How well do first-principles methods describe rutile CrO2 (P42/mnm)?

### Formation energy
| source | value | notes |
|---|---|---|
| optB86b-vdW | -2.089 eV/atom | calculated |
| GGA-PBE | -1.906 eV/atom | calculated |
| vdW-DF-cx | -2.025 eV/atom | calculated |
| r2SCANh | -2.118 eV/atom | calculated |
| GGA-PBEsol | -1.979 eV/atom | calculated |
| vdW-DF2 | -2.24 eV/atom | calculated |
| HSE | -1.885 eV/atom | calculated |
| LAK | -2.222 eV/atom | calculated |
| revPBE | -1.75 eV/atom | calculated |
| optB88-vdW | -2.179 eV/atom | calculated |
| B3LYP | -2.057 eV/atom | calculated |
| r2SCAN+D3 | -2.205 eV/atom | calculated |
| LDA | -2.2 eV/atom | calculated |
| PBE0 | -1.888 eV/atom | calculated |
| lab | -598 kJ/mol, or -2.066 eV/atom | formation enthalpy, 298 K |
| lab | -590 kJ/mol, or -2.04 eV/atom | formation enthalpy, 298 K |
| lab | -139.4 kcal/mol, or -2.015 eV/atom | formation enthalpy, 298 K |

### Lattice constant c
| source | value | notes |
|---|---|---|
| GGA-PBEsol | 2.89 Å | calculated |
| vdW-DF-cx | 2.899 Å | calculated |
| LDA | 2.856 Å | calculated |
| PBE0 | 2.924 Å | calculated |
| r²SCAN | 2.919 Å | calculated |
| vdW-DF2 | 2.978 Å | calculated |
| GGA-PBE | 2.925 Å | calculated |
| r2SCAN+rVV10 | 2.909 Å | calculated |
| PBE+U | 2.96 Å | calculated |
| BLYP | 2.947 Å | calculated |
| HSE | 2.922 Å | calculated |
| LAK | 2.948 Å | calculated |
| B3LYP | 2.941 Å | calculated |
| HSE06+D3 | 2.909 Å | calculated |
| lab | 2.91 Å | tetragonal |
| lab | 2.916 Å | powder XRD |
| lab | 2.918 Å | rutile, powder XRD |

### Resistivity at 300 K
| source | value | notes |
|---|---|---|
| GGA-PBEsol | 84 μΩ cm | calculated |
| lab | 250 μΩ cm | single crystal, 300 K, dc resistivity |

### Lattice constant a
| source | value | notes |
|---|---|---|
| RPBE | 4.486 Å | calculated |
| GGA-PBEsol | 4.394 Å | calculated |
| LAK | 4.441 Å | calculated |
| LDA | 4.352 Å | calculated |
| optB86b-vdW | 4.415 Å | calculated |
| GGA-PBE | 4.448 Å | calculated |
| r2SCAN0 | 4.346 Å | calculated |
| BEEF-vdW | 4.462 Å | calculated |
| vdW-DF2 | 4.513 Å | calculated |
| revPBE | 4.474 Å | calculated |
| SCAN | 4.398 Å | calculated |
| PBE0 | 4.364 Å | calculated |
| HSE | 4.368 Å | calculated |
| r²SCAN | 4.406 Å | calculated |
| lab | 4.41 Å | - |
| lab | 4.42 Å | powder XRD |
| lab | 4.423 Å | rutile, powder XRD |
| lab | 4.421 Å | rutile |

### Volume
| source | value | notes |
|---|---|---|
| vdW-DF3-opt2 | 9.43 Å³/atom | calculated |
| HSE06+D3 | 9.17 Å³/atom | calculated |
| LDA | 9.02 Å³/atom | calculated |
| PBE+D3 | 9.48 Å³/atom | calculated |
| PBE0 | 9.28 Å³/atom | calculated |
| HSE | 9.29 Å³/atom | calculated |
| revPBE+D3 | 9.52 Å³/atom | calculated |
| r2SCAN0 | 9.19 Å³/atom | calculated |
| r2SCAN+rVV10 | 9.35 Å³/atom | calculated |
| RPBE | 9.87 Å³/atom | calculated |
| GGA-PBE | 9.642 Å³/atom | calculated |
| r²SCAN | 9.41 Å³/atom | calculated |
| BLYP | 9.9 Å³/atom | calculated |
| GGA-PBEsol | 9.302 Å³/atom | calculated |
| lab | 9.50 Å³/atom | diffraction |